DFT results

1. YbGa3 (space group Pm-3m): r2SCAN meta-GGA phonon-limited resistivity at 300 K along the most conductive direction (r2SCAN) 13.30 μΩ-cm, resistivity ratio of the least conductive to the most conductive direction at the r2SCAN level 1, phonon contribution to the electrical resistivity at 77 K (Ziman formula) 2.60 μΩ-cm, temperature coefficient of the phonon-limited resistivity at 300 K in r2SCAN 0.348 % per K, electron transport lifetime τ_tr at 300 K (Drude model, r2SCAN) 14.2 fs, r2SCAN plasma frequency 5.09 eV
2. TaMoRe2 (space group Fm-3m): r2SCAN meta-GGA net spin moment 0.00 μB per atom
3. Ni3MnO4 (space group #65): a learned potential, quasi-harmonic to first order, on a structure that the potential relaxed and DFT didn't axial thermal expansivity (1/c)(dc/dT) at 300 K from an ML potential 10.2 ppm/K
4. Zr4RhP (space group #124): r2SCAN meta-GGA net spin moment 0.00 μB per atom
5. H2AsIO4 (space group #13): r2SCAN+D4 main component V_zz of the iodine EFG tensor 216.69 10²¹ V/m², EFG asymmetry parameter η at I 0.01, ¹²⁷I NQR frequency ν_2 (±3/2 ↔ ±5/2) 1081.4 MHz
6. ReOs3 (space group P63/mmc): r2SCAN meta-GGA V/N 14.2 Å^3/atom
7. Cs2SCl5 (space group #123): r2SCAN+rVV10 with independent particles and HSE06's gap high-frequency dielectric constant ε_∞ in the independent-particle approximation 4.75, difference in optical absorption threshold between polarizations 1.23 eV, photovoltaic efficiency limit for an absorber thickness of 500 nm 19.9 %
8. BBO (space group #5): r2SCAN+rVV10 (remark: without LO-TO splitting) ω_max(Γ) 1465 cm-1
9. NaCaP (space group #26): DFT (PBEsol) dimensionless Fröhlich parameter α (electrons) 1.19, E_b of the large electron polaron 38.6 meV, Fröhlich polaron coupling constant α_h of valence-band holes 1.60, hole Fröhlich polaron binding energy E_pol 52.2 meV, high-frequency dielectric constant ε_∞ used in the polaron model 7.66, static relative permittivity ε_s entering the polaron model 17.3
10. gahnite (zinc aluminate): r2SCAN meta-GGA low-frequency dielectric constant 8.6; vs experimental value: static permittivity = 8.5 (microwave dielectric measurement)
11. lithium metasilicate (space group #36): r2SCAN+rVV10 heat of formation -2.77 eV atom⁻¹; vs experimental value: formation enthalpy = -1648.1 kJ/mol (298 K)
12. zinc telluride, (100) facet: r2SCAN meta-GGA E_surf 0.45 J/m²; vs experimental value: ZnTe (F-43m): surface energy = 0.56 J/m² ((110) face, fracture energy, fracture experiments)
13. MgIn2SnP4 (space group I-4): derived from G0W0 from r2SCAN (with r2SCAN's spin-orbit coupling added) calculated distance of the quasiparticle gap (G₀W₀ with SOC) from 1.7 eV 0.00 eV
14. Zr2In2Pb5C (space group #164): r2SCAN meta-GGA heat of formation -0.30 eV atom⁻¹
15. TlCdF3 (space group Pm-3m): HSE06 hybrid DFT calculated minimum vertical gap between the valence and conduction bands 5.52 eV, mass density 7.05 g/cm^3, ΔE vs. competing phases -10 meV atom⁻¹; vs experimental value: density = 7.309 g/cm³ (perovskite (cubic), 298 K, X-ray)
16. PrRh2IrB2 (space group P6/mmm): r2SCAN+rVV10 mass density 11.45 g/cm^3, ΔE vs. competing phases 39 meV atom⁻¹, total density of states (TDOS) at E_F 0.46 per eV per atom